Calculated properties

C15 LaMg2 was studied in HSE06, where its volume per atom equals 28.4 Å³ per atom. As measured, it has a volume of 28.49 Å³/atom (295 K, diffraction).

Sn3SSe3Te2 (space group P3m1) was studied in BEEF-vdW, where its volume per atom equals 30.6 Å³ per atom.

Within r2SCAN, Ti3ReCo2 (space group P4/mmm) is found to have a volume per atom of 13.7 Å³ per atom.

Within TPSS, rock-salt TiN (space group Fm-3m) is found to have a volume per atom of 9.6 Å³ per atom. Experiment gives it a volume of 9.51 Å³/atom (diffraction).

Within PBEsol, antifluorite sodium selenide is found to have a volume per atom of 25.8 Å³ per atom. Measurements on it find a volume of 26.31 Å³/atom (diffraction).

Within LDA, stannite Cu2ZnGeTe4 is found to have a volume per atom of 26.3 Å³ per atom.

Ba2CdWO6 (space group I4/m) (at 2 GPa) was studied in LDA, where its volume per atom equals 13.9 Å³ per atom.

Within optPBE-vdW, ordered Zr0.5Ti0.5 (space group P-3m1) (4 + 4 superlattice) is found to have a volume per atom of 20.4 Å³ per atom.

Within r2SCAN, Ta10NiIr (space group P-1) is found to have a volume per atom of 17.1 Å³ per atom.

Within BEEF-vdW, ZrS2Br2 (space group C2/m) is found to have a volume per atom of 28.9 Å³ per atom.

Within r2SCAN, cubic rhenium trioxide (at 3 GPa) is found to have a volume per atom of 13.0 Å³ per atom. Experimentally, ReO3 (Pm-3m) at ambient pressure has a volume of 13.02 Å³/atom (diffraction).

MgCd2Hg2Se5 (space group I-4m2) (-2.4% uniaxial strain along [110]) was studied in PBEsol, where its volume per atom equals 27.9 Å³ per atom.

Within PET-OMAD-S (machine-learned potential), ordered Ba0.5Sr0.25Ca0.25S (space group P2/m) (+1.5% uniaxial strain along [100]) is found to have a volume per atom of 28.2 Å³ per atom.

SrMgAl3 (space group I-4m2) was studied in BEEF-vdW, where its volume per atom equals 23.6 Å³ per atom.

Within HSE06, BePbZn2S4 (space group I-42m) is found to have a volume per atom of 21.0 Å³ per atom.

Within PET-OMat-S+D3(BJ) (machine-learned potential), ordered Mg0.125Cd0.25Zn0.625S (space group P3m1) is found to have a volume per atom of 21.2 Å³ per atom.

ordered In0.6Ga0.4As0.8Sb0.2 (space group R3m) was studied in r2SCAN+D3(BJ)-ATM, where its volume per atom equals 27.1 Å³ per atom.

Ti4Zn (space group I4/mmm) was studied in HSE06 (remark: doubtful: it relaxed to a cell whose proportions differ from the given one's by over 8%), where its volume per atom equals 16.7 Å³ per atom.

CuInO2 (space group C2/m) was studied in PBEsol (remark: doubtful: it relaxed to a cell whose proportions differ from the given one's by over 8%), where its volume per atom equals 13.7 Å³ per atom. Experiment gives CuInO2 (R-3m) a volume of 13.60 Å³/atom (diffraction).

CsHSe (space group P-1) was studied in WC, where its volume per atom equals 32.4 Å³ per atom.

B2 RhIn (-1.6% biaxial strain in the (110) plane) was studied in OFR2, where its volume per atom equals 16.0 Å³ per atom. As measured, unstrained RhIn (Pm-3m) has a volume of 16.32 Å³/atom (diffraction).

Within r2SCAN+rVV10, ordered GeS0.4Se1.2Te0.4 (space group P3m1) is found to have a volume per atom of 23.1 Å³ per atom.

Within LDA, GeBiTe2Se (space group C2) (-1% biaxial strain in the (001) plane) is found to have a volume per atom of 29.9 Å³ per atom.

Within MACE-MPA-0 (machine-learned potential), RuRh3Al4 (space group P4/mmm) is found to have a volume per atom of 13.5 Å³ per atom.